DFT-r2SCAN predicts that Zr2FeN [P6_3/mmc, No. 194] (remark: doubtful) has a bulk elastic modulus of 137 GPa. DFT-r2SCAN gives Mg2CdHgSe4 [I-42m, No. 121] a C13 of 44.21 GPa, a C33 of 59.97 GPa, a C44 of 23.39 GPa, a VRH Poisson's ratio of 0.357, a polycrystalline longitudinal sound velocity of 3.756 km/s and a vt (polycrystal) of 1.773 km/s. DFT-r2SCAN predicts that Al4NPAs2 [P3m1, No. 156] (remark: doubtful: the gap is so narrow that the bands may be inverted) has an average electron effective mass of 0.17 m₀. SevenNet-l3i5 (machine-learned potential) predicts that Zn7CuO8 [P4/mmm, No. 123] ((110) in-plane biaxial strain of +1%) has a strain energy per atom of 1.585 meV/atom and an avg. in-plane stress (+ = tension) of 2.524 GPa. evGW0@r²SCAN predicts that Ga2AlN3 [P3m1, No. 156] ((0001) in-plane biaxial strain of -2%) has a calculated minimum direct band gap of 4.289 eV. Measurements on Ga2AlN3 (alloy, P63mc) find a band gap of 4.09 eV (film, photoluminescence peak). DFT-r2SCAN gives chalcopyrite cadmium tin phosphide [I-42d, No. 122] ((001) in-plane biaxial strain of -3%) a strain energy per atom of 13.23 meV/atom and an avg. in-plane stress (+ = tension) of -2.790 GPa. DFT-HSE06 gives LaRhSiP [P4/nmm, No. 129] a frequency of the lowest Γ-point optical mode (negative values denote imaginary frequencies) of 69.40 cm-1. PET-OMAD-S (machine-learned potential) gives Ge6Si5C3 [Cm, No. 8] (pressurized to 6 GPa) a volume per atom of 15.7 Å^3/atom. DFT-PBEsol predicts that Ga5Al2P4Sb3 [R3m] (+2.4% biaxial strain in the (10-10) plane) has a calculated VBM–CBM gap of 0.00 eV. DFT-HSE06 predicts that ZnInGeN3 [Cc] has a volume per atom of 12.6 Å^3/atom. HSE12s predicts that CrB-type ScSi [Cmcm] (+2% biaxial strain in the (100) plane) has a calculated VBM–CBM gap of 0.00 eV. When unstrained ScSi (Cmcm) is measured, the band gap is 0 eV (metallic, no gap). rVV10 gives ZnCoSe2 [P-4m2, No. 115] (remark: not the ground state) a density of 5.404 g/cc, an average nearest-neighbor distance ⟨dNN⟩ of 2.499 Å, a unit-cell parameter a of 3.993 Å, a lattice parameter c of 5.438 Å and a ⟨dNN⟩ (Zn site, 8-fold coordination) of 2.661 Å. r²SCAN+D3(BJ) predicts that Ca6SO2Br6 [P-31m, No. 162] has a C13 of 10.37 GPa, a C33 of 34.08 GPa, a C44 of 7.14 GPa and a VRH Poisson's ratio of 0.290. vdW-DF-cx gives MgCd2F6 [P-31m] (on the lattice of MgZn2F6) a calculated VBM–CBM gap of 4.05 eV. GFN1-xTB (tight binding) predicts that CaIrO3-type Ga2O3 [Cmcm] has a volume per atom of 10.3 Å^3/atom. Measurements on Ga2O3 (C2/m) find a volume of 10.44 Å³/atom (273 K, diffraction). PET-OMat-S (machine-learned potential) gives dihafnium silicide [I4/mcm, No. 140] (uniaxially strained by -3% along [100]) a strain energy per atom of 10.58 meV/atom and a longitudinal stress in uniaxial tension (+) or compression (−) of -5.992 GPa.